DFT results

At the DFT-r2SCAN level, Li2MnTi3O8 (space group R-3m) shows a maximum spin magnetic moment on a single atom of 4.430 μ_B.

According to PBEsol+U, VO$_2$ (space group Pnma) has a maximum spin magnetic moment on a single atom of 1.058 μ_B.

At the PBE+U level, KVF$_4$ (space group Pmmn) shows a maximum spin magnetic moment on a single atom of 1.890 μ_B.

According to PBE+U, Sn$_5$ZrMn$_4$O$_{15}$ (space group Cmm2) has a maximum spin magnetic moment on a single atom of 3.930 μ_B.

At the PBE+U level, RbNiGaF$_6$ (space group Imma) shows a maximum spin magnetic moment on a single atom of 1.840 μ_B.

At the DFT-r2SCAN level, Rb$_3$PdCoO$_4$ (space group Cmcm) shows a maximum spin magnetic moment on a single atom of 1.760 μ_B.

At the PBE+U level, Li$_2$GdLaSi$_3$ (space group Cmcm) shows a maximum spin magnetic moment on a single atom of 6.920 μ_B.

At the DFT-r2SCAN level, a nanosheet of FeAlP2S6 shows a maximum spin magnetic moment on a single atom of 2.807 μ_B.

At the DFT-r2SCAN level, C2MnO6Tl2 (space group R-3, No. 148) shows a maximum spin magnetic moment on a single atom of 4.580 μ_B.

According to DFT-PBE, Lu$_4$RuCo$_6$Ge$_6$ (space group Im-3m) has a maximum spin magnetic moment on a single atom of 0.000 μ_B.

According to DFT-r2SCAN, Cd3Pr (space group R-3m) has a maximum spin magnetic moment on a single atom of 2.218 μ_B.

According to r2SCAN+rVV10, HfZr$_2$VO$_8$ (space group Amm2) has a maximum spin magnetic moment on a single atom of 1.031 μ_B.

According to DFT-PBEsol, CdMnTe2 (space group Cm) (+3% uniaxial strain along [100]) has a maximum spin magnetic moment on a single atom of 4.025 μ_B, a strain energy of 3.068 meV/atom and a σ$_{uniaxial}$ (tensile > 0) of 1.100 GPa.

At the vdW-DF level, VAsCl (space group Amm2) (-1.5% biaxial strain in the (100) plane) (remark: doubtful) shows a maximum spin magnetic moment on a single atom of 1.167 μ_B.

According to WC, Sr2CdReO6 (space group Fm-3m) has a maximum spin magnetic moment on a single atom of 0.545 μ_B.

According to DFT-PBE, MnCdCu$_4$Si$_2$Se$_8$ (space group Pm) has a maximum spin magnetic moment on a single atom of 4.055 μ_B and a directional harmonic mean hole mass ⟨1/m$_h$*⟩⁻¹ of 0.275 mₑ.

According to PBE+U, MgEuAg (space group Pnma) has a maximum spin magnetic moment on a single atom of 6.760 μ_B.

At the vdW-DF level, a sheet of MnCdCl4 (on the lattice of MgCdCl4) shows a maximum spin magnetic moment on a single atom of 4.666 μ_B.

According to DFT-PBE, Ni$_3$Cd$_4$Sn$_3$ (space group Im-3m) has a maximum spin magnetic moment on a single atom of 0.000 μ_B.

At the DFT-r2SCAN level, Ba2CrFeO5 (space group Cc) shows a maximum spin magnetic moment on a single atom of 3.910 μ_B.

According to DFT (LDA), NiCo$_2$Al$_2$ (space group P3m1) (remark: doubtful) has a maximum spin magnetic moment on a single atom of 0.739 μ_B.

According to PBE+U, Gd$_{12}$Mn$_6$Sn (space group Im-3) has a maximum spin magnetic moment on a single atom of 7.090 μ_B.

At the DFT-PBE level, ordered Mg$_{0.5}$Cd$_{0.5}$Cr$_2$Se$_4$ (space group F-43m) (spins alternating (001) planes) shows a maximum spin magnetic moment on a single atom of 3.062 μ_B.

When MnBi2Te4 (R-3m) is measured, the ordered moment is 4.04 μB (for Mn, 10 K, neutron powder diffraction). According to AM05, MnBi2Te4 (space group R-3m) has a maximum spin magnetic moment on a single atom of 4.284 μ_B.

According to DFT-r2SCAN, MnMgSe$_2$ (space group R3m) (remark: not the ground state) has a maximum spin magnetic moment on a single atom of 4.369 μ_B.

When unstrained NiO (rhombohedral, R-3m) is measured, the ordered moment is 2 μB (for Ni, neutron diffraction). At the DFT-PBE level, NiO (space group R-3m) (+3% biaxial strain in the (0001) plane) shows a maximum spin magnetic moment on a single atom of 1.356 μ_B, a strain energy of 12.43 meV/atom and an average of the two in-plane principal stresses (tension taken as positive) of 7.222 GPa.

According to PBE+U, a 2D form of VSSe has a maximum spin magnetic moment on a single atom of 1.310 μ_B.

According to DFT-r2SCAN, Ba$_5$ZrV$_4$O$_{15}$ (space group P1) has a maximum spin magnetic moment on a single atom of 1.010 μ_B.

At the DFT-PBE level, a 2D form of VSeTe (on the lattice of MoSeTe) shows a maximum spin magnetic moment on a single atom of 0.954 μ_B.

At the DFT-PBE level, Sr2RuGeO6 (space group I4/m) (on the lattice of Sr2RuSnO6) shows a maximum spin magnetic moment on a single atom of 1.062 μ_B.

At the PBE+U level, Li$_2$MnFeF$_7$ (space group Imm2) shows a maximum spin magnetic moment on a single atom of 4.640 μ_B.

According to PBE+U, NaMnVO$_4$ (space group Pnma) has a maximum spin magnetic moment on a single atom of 4.600 μ_B.